DFT results

half-Heusler SnNiTi by r2SCAN meta-GGA → atomic volume 17.2 Å3/atom [expt.: volume = 17.47 Å³/atom (diffraction)]